C5H7O2Tl (Iba2): calculated and measured properties

Volume
- calculated, r²SCAN+rVV10: 9.89 Å³/atom
- lab: 10.48 Å³/atom (223 K, diffraction)